C3H6KO7P (P212121): theory against experiment

### Volume
| source | value | notes |
|---|---|---|
| lab | 11.18 Å³/atom | 297 K, diffraction |
| r²SCAN+rVV10 | 10.64 Å³/atom | calculated |